Calculated properties

crystal; symmetry; system; theory; remark; result; expt.
KNaLi₂Se₂; P4mm; -; HSEsol; -; "computed width of the largest electronic gap close to EF 2.993 eV; computed gap between the highest occupied and lowest unoccupied levels 2.993 eV"; -
TiSn₂S₂Se₄; P3m1; -; DFT-HSE06; -; "computed width of the largest electronic gap close to EF 0.501 eV; computed gap between the highest occupied and lowest unoccupied levels 0.501 eV"; -
Mg₆SeSTe₄; C2/m; -; PBE0; -; "computed width of the largest electronic gap close to EF 1.748 eV; computed gap between the highest occupied and lowest unoccupied levels 1.748 eV"; -
Ba₂ZrHfO₆; P4/mmm; neutral Ba-site vacancy, 30-atom simulation cell; DFT-PBE; -; "computed width of the largest electronic gap close to EF 3.439 eV; computed gap between the highest occupied and lowest unoccupied levels 0.000 eV"; -
HfZrSe4; P-3m1; neutral Hf-on-Zr antisite, 24-atom cell; DFT-HSE06; -; "computed width of the largest electronic gap close to EF 0.750 eV; computed gap between the highest occupied and lowest unoccupied levels 0.750 eV"; -
sillimanite (Al₂SiO₅); -; -; HSE06@PBE; -; "computed width of the largest electronic gap close to EF 7.088 eV; computed gap between the highest occupied and lowest unoccupied levels 7.088 eV"; band gap 9.1 eV (single crystal, XPS valence edge plus core-level electron energy loss onset)
Bi3SbTe6; Cm; -; vdW-DF2; -; "computed width of the largest electronic gap close to EF 0.236 eV; computed gap between the highest occupied and lowest unoccupied levels 0.236 eV"; -
TiSiC₂; Cm; substitutional N impurity at the C site (site 8 of 8), on 1 of 24 sublattice sites; DFT-PBE; -; "computed width of the largest electronic gap close to EF 0.387 eV; computed gap between the highest occupied and lowest unoccupied levels 0.000 eV"; -
beta-Ge₃N₄; P6₃/m; -; PBE+D3; -; "computed width of the largest electronic gap close to EF 1.732 eV; computed gap between the highest occupied and lowest unoccupied levels 1.732 eV"; -
LiMgH3; R3c; -; PBE+D3(BJ); -; "computed width of the largest electronic gap close to EF 4.163 eV; computed gap between the highest occupied and lowest unoccupied levels 4.163 eV"; -
In2Al2N3As; Pm; -; DFT-r2SCAN; -; "computed width of the largest electronic gap close to EF 0.241 eV; computed gap between the highest occupied and lowest unoccupied levels 0.050 eV"; -
Hf2TiVO8; P2/m; neutral V-on-Hf antisite, 24-atom cell; DFT-HSE06; doubtful; computed width of the largest electronic gap close to EF 2.613 eV; -